Computed values

According to DFT-r2SCAN, rhombohedral ScBaB2O6 (space group R-3) has a cell length a of 5.187 angstrom and a lattice constant c of 16.85 angstrom.
According to r²SCAN+rVV10, a Zn dopant on a Cu site in orthorhombic Cu2LaSb2S2O4 (space group Fmmm) (on 1 of 6 sublattice sites) has a cell length a of 5.417 angstrom, a b-axis lattice constant of 5.415 angstrom, a lattice constant c of 23.82 angstrom, an average distance from the dopant site to its 4 nearest neighbors of 2.364 angstrom and a per-atom volume change ΔV/V0 of 0.797 %.
At the DFT-r2SCAN level, hexagonal NbScN2 (space group P6_3/mmc) shows a cell length a of 3.068 angstrom, a lattice constant c of 10.59 angstrom, a D_calc of 6.379 g cm⁻³, an average nearest-neighbor distance ⟨dNN⟩ of 2.207 angstrom and a minimum distance between any two atoms of 2.202 angstrom. As measured, it has a = 3.063, c = 10.57 Å (ScMN2-type (inverse MAX phase), powder X-ray diffraction).
According to DFT-r2SCAN, Ba8V7O22 (space group R-3m) has a cell length a of 5.776 angstrom and a lattice constant c of 57.45 angstrom. As measured, it has a = 5.784, c = 57.074 Å (diffraction).